Calculated properties

1. K₂TaVO₆ in Amm2, -2.25% biaxial strain in the (001) plane, other dimensions held: HSE06 calculated band gap E_g 3.37 eV
2. WMo₃S₃Te₅ in Pm, -1.6% biaxial strain in the (001) plane: PBEsol (remark: doubtful) m_e* 0.55 m_0
3. AgInCr₂O₈ in I4̄: PBE (remark: doubtful) theoretical density 5.276 g/cm3, average nearest-neighbor distance ⟨d_NN⟩ 1.789 angstrom, a-axis length 4.960 angstrom, unit-cell edge length c 11.63 angstrom, mean distance between the chromium site and the 4 closest atoms 1.676 angstrom
4. BaPbTi₂O₆ in P4/mmm, -0.75% biaxial strain in the (001) plane: SevenNet-0 (machine-learned potential) strain energy 1.384 meV atom⁻¹, ⟨σ_∥⟩ (tension positive) -2.330 GPa
5. Pd₈In₃Sb in P6̄m2: PBE electronic density of states near the Fermi level (within about 0.4 eV) 0.430 states/eV per atom
6. TiTaO₄ in I4̄m2: PBE ΔH_f -2.86 eV/atom
7. InAl2N3 in P3m1: GW (G₀W₀@PBE) calculated band gap E_g 2.29 eV
8. Ti₄CrN₅ in I4/m: HSE06 calculated band gap E_g 0.00 eV
9. PbSiGe₂ in P1: PBEsol electronic density of states near the Fermi level (within about 0.4 eV) 0.125 states/eV per atom
10. HfZrNbS₆ in P3m1, -2.4% biaxial strain in the (0001) plane: PBE+D3(BJ) ε_zz (z normal to the (0001) plane) 0.722 %
11. barium sulfite in P2₁/m: SevenNet-0 (machine-learned potential) average volume per atom 17.1 Å3/atom
12. Ni₄SiGe₃ in Pm: PBE ΔH_f -0.35 eV/atom
13. wurtzite cadmium sulfide in P6₃mc, +3% biaxial strain in the (0001) plane: Stillinger-Weber (force field) average volume per atom 26.0 Å3/atom; vs measured: unstrained CdS (P63mc): volume 25.12 Å³/atom (diffraction)
14. Ga₂Pb in Fd3̄m: PBE average volume per atom 23.5 Å3/atom
15. MgZn₂HgSe₄ in Pmm2: MACE-MPA-0 (machine-learned potential) average volume per atom 26.2 Å3/atom
16. B₃NP₂ in P3m1: PBE (remark: doubtful) m_e* 0.43 m_0
17. NbSSe in P-3m1: PBE electronic density of states near the Fermi level (within about 0.2 eV) 0.890 states/eV per atom
18. TiCrC2 in Fd-3m: SevenNet-0 (machine-learned potential) G_H 105.5 GPa, aggregate Young's modulus Y (VRH) 280.1 GPa, highest Γ-point phonon frequency of the simulation cell 762.7 1/cm, energy relative to the R3̄m ordering 5.168 meV atom⁻¹, Hill-averaged Poisson ratio 0.327, longitudinal wave speed c_L in a polycrystal 8.581 km s⁻¹
19. SiGe in Pmm2, -1.5% biaxial strain in the (001) plane: PET-MAD-S 1.6 (machine-learned potential) lowest ω_opt(Γ) (< 0 if imaginary) 71.15 1/cm
20. moganite (SiO2) in C2/c, +2% uniaxial strain along [001]: non-SCC DFTB (tight binding) average volume per atom 12.9 Å3/atom; vs measured: unstrained SiO2 (C2/c): volume 12.67 Å³/atom (298 K, diffraction)
21. PdS in P42/mmc: PBEsol average volume per atom 18.5 Å3/atom; vs measured: PdS (P42/m): volume 17.08 Å³/atom (diffraction)
22. Mo₂S₃Se in P6̄m2: PBE+D3(BJ) average volume per atom 17.9 Å3/atom
23. HfGeSi2O8 in Pmm2: rVV10 average volume per atom 10.8 Å3/atom
24. GeSnSe₄, two-dimensional structure, +0.8% biaxial strain in its plane: PBE electron affinity χ 5.58 eV